Computed values

Ru2CoCu4Al (R3m, rhombohedral), Pb-for-Al substitution, 1 of 4 replaced | r2SCAN+rVV10 | D(E) averaged from about 0.4 eV below to about 0.4 eV above E_F 0.539 states/eV per atom | spin polarization ratio near the Fermi energy -7.19 % | total spin moment per cell 13.86 Bohr magnetons | largest local spin magnetic moment μ_spin 2.135 Bohr magnetons
Ga2Al3 (R-3m), (10-11) surface, 5.0 Å film | HISS | electron work function 3.97 eV
V2Ni9Ga (P4/mmm, tetragonal), Hg-for-Ga substitution, 1 of 4 replaced | r²SCAN | D(E) averaged from about 0.4 eV below to about 0.4 eV above E_F 0.840 states/eV per atom | spin polarization ratio near the Fermi energy 25.74 % | largest local spin magnetic moment μ_spin 0.470 Bohr magnetons
ordered AlAs0.75Sb0.25 (P3m1, trigonal) | HSE06 | theoretical largest gap near E_F 1.088 eV | theoretical HOMO-LUMO energy gap ΔE_HL 1.088 eV
SrMg2Bi2 (C2/m, monoclinic) | PBEsol | volume per atom 30.9 A^3/atom
TaWMo2C4 (P3m1, trigonal), P-for-C substitution (next to 3 Ta and 3 W), 1 of 16 replaced | r²SCAN | unit-cell edge length a 2.961 Å | c-axis lattice parameter 11.49 Å | mean dopant-site bond length (CN = 6) 2.346 Å | volume change per atom 2.593 %
β-W-type Nb3In, vanadium-for-In substitution, with 25% vanadium | PBEsol | D(E) averaged from about 0.4 eV below to about 0.4 eV above E_F 1.055 states/eV per atom
Ta (P63/mmc) | r2SCAN+D3(BJ)+SOC | volume per atom 18.3 A^3/atom; vs observed: Ta (P-421m): volume 18.44 Å³/atom (295 K, diffraction)